{"compound": "Tl2WBr4Cl2", "space_group": "C2/m, monoclinic", "method": "HSE06", "maximum absolute local magnetic moment on W (atomic-sphere integration) [μ_B]": 1.20}
{"compound": "HfFeRhAl", "space_group": "F-43m, cubic", "method": "HSE06", "maximum absolute local magnetic moment on Fe (atomic-sphere integration) [μ_B]": 1.00}
{"compound": "Co4Nb2O9", "space_group": "P-3c1", "method": "HSE06", "maximum absolute local magnetic moment on Co (atomic-sphere integration) [μ_B]": 2.61, "expt.": "ordered moment 3 μB (for Co, 4.2 K)"}
{"compound": "FeBr2·4H2O", "space_group": "P21/c", "method": "HSE06", "maximum absolute local magnetic moment on Fe (atomic-sphere integration) [μ_B]": 3.47}
{"compound": "Rb3Zn2F8", "space_group": "R-3m", "method": "HSE06", "maximum absolute local magnetic moment on F (atomic-sphere integration) [μ_B]": 0.12}
{"compound": "Ti4BCl6", "space_group": "P-42_1m, tetragonal", "method": "HSE06", "maximum absolute local magnetic moment on Ti (atomic-sphere integration) [μ_B]": 0.97}
{"compound": "YCu3O4", "space_group": "Pm-3n, cubic", "method": "HSE06", "maximum absolute local magnetic moment on Cu (atomic-sphere integration) [μ_B]": 0.44, "maximum absolute local magnetic moment on O (atomic-sphere integration) [μ_B]": 0.21}
{"compound": "tavorite-type iron(III) sulfate fluoride", "space_group": "P-1, triclinic", "method": "HSE06", "maximum absolute local magnetic moment on Fe (atomic-sphere integration) [μ_B]": 4.08, "expt.": "Fe(SO4)F (C2/c): ordered moment 4.32 μB (for Fe, 2 K, neutron powder diffraction)"}
{"compound": "NaLiMoF6", "space_group": "C2/c, monoclinic", "method": "HSE06", "maximum absolute local magnetic moment on Mo (atomic-sphere integration) [μ_B]": 1.09}
{"compound": "Ag2FeBr4", "space_group": "I-42m, tetragonal", "method": "HSE06", "maximum absolute local magnetic moment on Fe (atomic-sphere integration) [μ_B]": 3.56}
{"compound": "CsMgVBr6", "space_group": "C2, monoclinic", "method": "HSE06", "maximum absolute local magnetic moment on V (atomic-sphere integration) [μ_B]": 1.84}